the aqueous [Co(C2H6O7P2)(H2O)4] complex (octahedral, quartet, ligand bound by 2 phosphoryl O, protonated at alcohol O and phosphoryl O ×2; ligand, in any protonation state: 1-hydroxyethane-1,1-diphosphonate) was studied in ωB97M-V/SMD//B3LYP-D4 with no outer waters, where its orbital energy of the HOMO equals -9.644 eV, its LUMO energy (may be a diffuse state) equals 0.567 eV, its continuum solvation energy equals -235.7 kJ/mol and its μ equals 15.50 D. Within r2SCAN-D4//ωB97X-D3(BJ), the gas-phase dissociative electron attachment e⁻ + BMe2(NEtMe) → BMe2 + NEtMe⁻ (remark: not checked against measurements) is found to have a thermochemical onset at 0 K of 4.34 eV. Within rev-vdW-DF2//r2SCAN+rVV10, the reaction O-H* + O-GaMe2* → (O)2GaMe* + CH4 (later ligand exchange; following O-H* + GaMe3 → O-GaMe2* + CH4; the grafted Ga is bonded to one O and one OH of the surface) on hydroxylated In2O3 (bixbyite) (111), 3.4 bridging OH/nm^2 (1.78 nm² cell) (remark: not checked against measurements) is found to have an overall reaction energy to separated products, best site found of 0.49 eV. Within r2SCAN-D4//ωB97X-D3(BJ), the gas-phase abstraction Rh(acac)(cod) + H → Rh(cyclo[CH2CH2CHCHCH2CHCHCH])(acac) + H2 (acac: acetylacetonate, cod: 1,5-cyclooctadiene) (remark: the same calculation in ωB97M-V missed its lab check on activation energies) is found to have a 298 K activation enthalpy for the doublet channel measured from the separated-reactant asymptote of -16.9 kJ/mol. Within DFT (PBEsol), polar orthorhombic (Pca21) ZrO2 with Sc on 6.25% of the cation sites, compensating vacancies on 1.56% of the O sites and uncompensated vacancies on 3.12% of the O sites (stress-free, one quasi-random Zr30Sc2O61 cell, single domain, axis 1 the long one and 3 along the polarization as counted from fluorite) (remark: not checked against measurements) is found to have an elastic stiffness constant C44 of 73 GPa, an elastic stiffness constant C55 of 76 GPa and an elastic stiffness constant C66 of 104 GPa. Within DFT-LDA, tetragonal (P42/nmc) HfO2 with La on 6.25% of the cation sites and W on 3.12% of the cation sites (stress-free, one quasi-random Hf29La2WO64 cell) (remark: not checked against measurements; the tetragonal cell is distorted, and is tetragonal only on average) is found to have a shortest pseudocubic lattice parameter of 5.068 Å, a middle pseudocubic lattice parameter of 5.085 Å and a maximum pseudocubic lattice parameter of 5.088 Å. Within r2SCAN ΔSCF on r2SCAN+rVV10 geometries, a C atom (bonded to H, C and N; 2.6 Å above the adsorbate-free surface's top heavy atom) of intact adsorbed imidazole on hydroxylated monoclinic HfO2(-111), with 2.3 terminal OH and 2.3 bridging OH per nm² (coverage 0.76 per nm²) (remark: its lab check passed, but had no case like this) is found to have an E_B(C 1s) (adsorbate-free surface E_vac = 0, calibrated to one experimental line) of 291.66 eV. Within harmonic transition-state theory on r2SCAN+rVV10//rev-vdW-DF2, the bond-breaking step RhCl(CO)2* → Rh(CO)2* + chlorine adatom on rhodium (111) with a preadsorbed NH density of 4.0 nm⁻² (1.01 nm² cell) (remark: the same calculation in rev-vdW-DF2 missed its lab check on clean surfaces' barriers; the slab's lower magnetic state isn't used; may be too fast, as any rise to the separated fragments isn't counted) is found to have a base-10 logarithm of the forward reaction rate constant in s⁻¹ at 200 °C of 6.6, a base-10 logarithm of the forward reaction rate constant in s⁻¹ at 300 °C of 7.8, a base-10 logarithm of the forward reaction rate constant in s⁻¹ at 400 °C of 8.6 and a log10 of the reactive sticking probability at 300 °C, assuming no blocking by the layer of 0.0. Within r2SCAN+rVV10, a lone Cu adatom on 1.5% biaxially compressed Ru(0001) is found to have a nearest-neighbor Ru distance at the lowest-energy site of 2.50 Å, a z_ad − z_top(clean) at the lowest-energy site of 1.95 Å, a q_Bader at the most stable adsorption site of 0.09 e and an adatom local spin magnetic moment, magnitude, by Hirshfeld analysis at the energetically most favourable site of 0.00 Bohr magnetons. a t-Hf0.5Zr0.5O2 (101) slab in vacuum (P42/nmc, 5 cation layers) (indexed on a 3.6 × 3.6 × 5.2 Å cell, Hf and Zr in alternate planes, with 2 × (O replaced by 2 F) on each face per 45 Å² cell) was studied in r2SCAN+rVV10 (remark: not checked against measurements), where its average bond distance in metal layer 1 counting from the face with the higher vacuum energy equals 2.077 Å, its average bond distance in metal layer 2 counting from the face with the higher vacuum energy equals 2.135 Å, its average bond distance in metal layer 3 counting from the face with the higher vacuum energy equals 2.140 Å, its average bond distance in metal layer 4 counting from the face with the higher vacuum energy equals 2.135 Å and its average bond distance in metal layer 5 counting from the face with the higher vacuum energy equals 2.078 Å. Within RPBE on r2SCAN+rVV10 geometries, one Cs atom on free-standing monolayer h-BN with a single B vacancy whose 3 rim atoms are replaced by O (remark: not checked against measurements) is found to have a barrier to cross the sheet from its landing position of 6.78 eV. polar Pca2₁ HfO2 containing Sc on 6.25% of cation sites together with compensating O-site vacancies on 1.56% of O sites ((001) film at -2% biaxial strain, one quasi-random Hf30Sc2O63 cell) was studied in r2SCAN meta-GGA (remark: not checked against measurements), where its mean static dielectric constant at fixed strain equals 19.9, its low-frequency dielectric constant along the growth direction at constant strain equals 21.4, its average high-frequency dielectric constant ε_∞ equals 4.69, its ε_11^S (static, a = long axis) equals 17.7, its static dielectric tensor component ε_22 at constant strain equals 20.6 and its static dielectric tensor component ε_33 at fixed strain, with 3 along the polar axis c equals 21.4. a neutral Ru atom interacting with a neutral Ba atom in vacuum (lowest electronic state found, relative to the separate atoms) was studied in scalar-relativistic Hartree-Fock (remark: not checked against measurements), where its E_int at R = 0.8 Å equals 679.7 eV, its E_int at R = 0.9 Å equals 434.7 eV, its E_int at R = 1 Å equals 277.8 eV, its E_int at R = 1.1 Å equals 175.8 eV, its E_int at R = 1.2 Å equals 111.1 eV and its E_int at R = 1.3 Å equals 70.50 eV. The reaction [C5H7O2]* + MoO2Br2 → Br* + [C5H7O2]MoO2Br at a full inhibitor layer of acetylacetone (enol) (bound by Hacac + NH2* → C5H7O2* + NH3; 3.4 per nm²) on a-Si3N4 with an areal density of 4.3 per nm² for NH2 and 4.3 per nm² for NH (1.16 nm² cell) was studied in optB88-vdW//r2SCAN+rVV10 (remark: not checked against measurements; a higher saddle may lie on the way; its edge-sharing tetrahedra may be unusually reactive; one patch of a glass that a learned potential made; the slab has a lower form), where its transition-state level, with the zero of energy at the separated reactants equals 2.35 eV and its activation energy E_a referenced to the adsorbed state equals 3.34 eV. the gas-phase dissociative ionization e⁻ + Si(OH)(OEt) → Si(OH) + OEt⁺ (rearranged) + 2 e⁻ was studied in PBE0-D3(BJ)//ωB97X-D3(BJ) (remark: not checked against measurements), where its thermochemical onset at 0 K equals 10.94 eV. L12 MgAg3 [Pm-3m] was studied in r2SCAN meta-GGA, where its lattice constant a equals 4.1192 Å. As measured, it has a = 4.109 Å (diffraction). Within LAK on r2SCAN geometries, an O atom (bonded to 1 Ga and 3 Zn; to 1 Ga and 2 Zn without the defect; 2.50 Å from the defect) at interstitial H (charge -1; as H on metal; nearest metals In at 1.9 Å, Zn at 2.1 Å, Ga at 2.1 Å, Zn at 2.3 Å and In at 3.1 Å) in glassy InGaZnO4 (remark: such values missed their lab check; a learned potential made the glass; usually not the lowest form at this charge) is found to have a NQCC C_Q for ¹⁷O of 3.65 MHz. Interstitial B in diamond cubic Si [Fd-3m] (net spin 1 μB at charge 0 and 0 μB at charge -1) was studied in HSE06 hybrid DFT (remark: one charge is never the lowest (negative U); such values missed their lab check), where its emission linewidth at 0 K for hole capture by the -1 charge state equals 0.16 eV. The etch step *MoI2 + *I → MoI3(g) (the Mo is an adatom, and takes I from the terrace) on Mo(110) with 0.9 I per nm² on its terrace (1.12 nm² cell) was studied in rev-vdW-DF2//r2SCAN+rVV10 (remark: not checked against measurements), where its surface reaction energy before product desorption equals 0.31 eV. Within optB88-vdW//rev-vdW-DF2, adsorbed CH2CCC on Sc–Si-terminated ScSi(010) (lattice constants ordered c < a < b) (remark: the same calculation in rev-vdW-DF2 missed its lab check) is found to have a ΔE_form (ref. CH4(g) and H2(g)) of 5.34 eV. Within CCSD(T)//PBE0-D3(BJ), the gas-phase reaction ScBr3 → ScBr2 + Br (remark: not checked against measurements; the program warned about an electronic state) is found to have an enthalpy of reaction at 298 K of 453.0 kJ/mol. the gas-phase ion-pair formation e⁻ + HfCp2F2 → HfCpF2⁺ + Cp⁻ + e⁻ was studied in B2GP-PLYP-D3(BJ)//ωB97X-D3(BJ) (remark: not checked against measurements), where its thermochemical onset at 0 K equals 9.04 eV. Within r2SCAN meta-GGA, P_Si in zircon-type hafnium silicate (net spin 1 μB at charge -4 and 0 μB at charge -5) (remark: it has rearranged away from the named sites; one charge is never the lowest (negative U); an unsure charge correction; such values missed their lab check) is found to have a ΔE_rel at q = -4, initial geometry q = -5 of 1.81 eV and a ΔE_rel at q = -5, initial geometry q = -4 of 1.61 eV. Within RPBE on rescaled r2SCAN geometries (VASP), Sn_Au at the (111) intrinsic stacking fault in gold (Au) [No. 225] (relative to its site in the bulk) (remark: not checked against measurements) is found to have an E_site at d = 1.2 Å from the fault center (hexagonal layer) of -0.074 eV and a site energy at 3.6 Å from the fault center (cubic stacking) of -0.031 eV. gaseous ZnMe(CH2SiMe3) (name: methyl(trimethylsilylmethyl)zinc) was studied in ωB97X-D3(BJ), where its net atomic charge of zinc in the Hirshfeld scheme equals 0.48 e, its Hirshfeld fragment charge of the CH3 ligand equals -0.24 e and its Hirshfeld charge on the trimethylsilylmethyl ligand equals -0.25 e. Within r2SCAN meta-GGA, an O atom (bonded to 1 In and 2 Ga; to 2 In and 2 Ga without the defect; 2.35 Å from the defect) at an O vacancy (charge +2; the missing O was bonded to 3 In and 1 Ga; nearest metals In at 2.2 Å, Ga at 2.3 Å, In at 2.5 Å, In at 2.6 Å and Ga at 3.8 Å) in amorphous In-Ga oxide (In:Ga = 1:1) (remark: not checked against measurements; a learned potential made the glass; without the cell's charged background, about 0.2 eV higher per unit of positive charge; with the core hole its sign may differ) is found to have an initial-state oxygen 1s core-electron binding energy minus its mean value in the film without defects of 0.68 eV and a change in the atom's initial-state O 1s binding energy on introducing the defect of 0.54 eV. Within r2SCAN-D4//ωB97X-D3(BJ), the gas-phase dissociative ionization e⁻ + ZrCl(OMe)3 → ZrCl(OMe)2⁺ + OCH3 + 2 e⁻ (remark: not checked against measurements) is found to have a thermochemical onset at 0 K of 11.10 eV. The etch step (*Ge)2(*GeCl)GeCl + HF(g) → (*Ge)2(*GeCl)GeF + HCl(g) (HF replacing Cl) on germanium (100) surface in the 2×1 reconstruction with one chlorine atom at each end of every dimer (1.28 nm² cell) was studied in HSE06-D3(BJ)//r2SCAN+rVV10 with a ωB97M-V cluster correction (remark: not checked against measurements), where its ΔE_ads prior to reaction (< 0 when bound) equals -0.26 eV, its ΣE(isolated products) − ΣE(isolated reactants) equals 0.40 eV, its relative energy of the adsorbed product state (separated reactants = 0) equals 0.25 eV and its desorption energy of the gas-phase product equals 0.15 eV. gaseous SiHBr2⁺ (singlet, cation of: dibromosilyl radical) was studied in ωB97X-D3(BJ), where its zero-point energy E_ZP equals 0.301 eV. Within RPBE on r2SCAN geometries, Ru_Si in nickel monosilicide (NiSi) [No. 62] (remark: not checked against measurements) is found to have a Ru impurity formation energy, referenced to bulk Ru and bulk Si of 2.31 eV. Within PBEsol on HSE06 geometries, the model's 8 Hf atoms bonded to seven O in the amorphous HfO2 in a stack of HfO2 on (110) GaAs (remark: atoms' shifts narrowly missed their lab check; one small model of the interface; the frozen core made Hf's shifts 21% too large in test molecules) is found to have a ⟨ΔE_B⟩ of Hf 4f (initial state, zero at the mean line inside the amorphous HfO2) of 0.08 eV, a lowest initial-state contribution to the hafnium 4f chemical shift from the mean peak position inside the amorphous HfO2 of -0.09 eV and a maximum initial-state Hf 4f core-level shift relative to the mean line inside the amorphous HfO2 of 0.31 eV. Within harmonic transition-state theory on rev-vdW-DF2, CH3NH2(a) → CH3(a) + NH2(a), CoSi2(110), Co/Si termination (remark: this method missed its lab check on barriers) is found to have a base-10 logarithm of the forward reaction rate constant in s⁻¹ at 200 °C of -6.5, a base-10 logarithm of the forward reaction rate constant in s⁻¹ at 300 °C of -3.1, a base-10 logarithm of the forward reaction rate constant in s⁻¹ at 400 °C of -0.6, a log10 of the reverse rate coefficient in s⁻¹ per surface site at 300 °C, for unit coverages of the reacting species of -9.9 and a base-10 logarithm of the reactive sticking coefficient at 300 °C of -10.0.